Simulation summary

| Crystal | Space group | System | expt. | Theory | Computed bandgap [eV] |
|---|---|---|---|---|---|
| TaNb<sub>2</sub> | C2/m | - | - | rev-vdW-DF2 | 0.0 |
| Zn<sub>3</sub>HgMg<sub>2</sub>O<sub>6</sub> | P3m1 | - | - | CAM-B3LYP | 4.1 |
| CaSnO3 | Cmcm | - | CaSnO3 (orthorhombic perovskite, Pnma): band gap 4.4 eV | HSE06 | 4.3 |
| AlGaAg<sub>2</sub>O<sub>4</sub> | Pnnm | - | - | HSE06 | 2.5 |
| Sn<sub>2</sub>AgBr<sub>5</sub> | C2/c | - | - | M06-SX | 3.4 |
| WMoKCs<sub>3</sub>O<sub>8</sub> | P3m1 | - | - | HSE06 | 6.4 |
| MgTe | F-43m | - | band gap 3.6 eV | QSGW | 4.3 |
| TlYS<sub>2</sub> | R-3m | - | - | HISS | 2.2 |
| YAgS2 | P-421m | on the lattice of YAgSe2 | - | GW (G0W0@r2SCAN) | 2.3 |
| AuGaSe2 | R-3m | - | - | optB88-vdW | 0.0 |
| NbAlO<sub>4</sub> | I-4m2 | +1% isotropic strain within the (001) plane | - | r2SCAN | 2.1 |
| antiferrodistortive TiSrO<sub>3</sub> | - | uniaxially strained by +2% along [100] | unstrained TiSrO3 (perovskite, I4/mcm): band gap 3.22 eV (single crystal, 8 K, photoluminescence) | HSE06 | 3.3 |
| Hf2Zr2S3Se5 | P3m1 | +3% biaxial strain in the (0001) plane, other dimensions held | - | TASK | 1.4 |
| Hg<sub>4</sub>PbSe<sub>4</sub>Te | I-4m2 | constrained to the CdHg<sub>4</sub>Se<sub>4</sub>Te lattice | - | HISS | 0.9 |
| Ga<sub>3</sub>ZnSr<sub>3</sub>Si<sub>2</sub> | P-62m | - | - | revTPSS | 0.0 |
| Ta2WTi | Fm-3m | - | - | LDA+SOC | 0.0 |
| LaMo2B2N | I4/mmm | - | - | HSE06 | 0.0 |
| FrLi3S2 | P-3m1 | -2% biaxial strain in the (10-10) plane | - | HSE06 | 3.5 |
| Mg4STe3 | Pmn21 | - | - | TPSSh | 3.3 |
| Zn2Hg2SeS3 | P1 | on the lattice of Zn2Cd2SeS3 | - | HSE06 | 1.3 |
| Sc2Te | I4/mmm | -1.5% biaxial strain in the (001) plane | - | HSE06 | 0.0 |
| Nb<sub>2</sub>Mg<sub>3</sub>O<sub>8</sub> | R-3m | constrained to the Mg<sub>3</sub>V<sub>2</sub>O<sub>8</sub> lattice | - | PBEsol | 4.3 |
| Cd<sub>2</sub>KRbCl<sub>4</sub>Br<sub>2</sub> | I4/mmm | - | - | AM05 | 1.3 |
| Ga<sub>4</sub>In<sub>2</sub>PAs<sub>5</sub> | Pmm2 | uniaxially strained by -3.6% along [001] | - | GW (G0W0@r2SCAN) | 1.1 |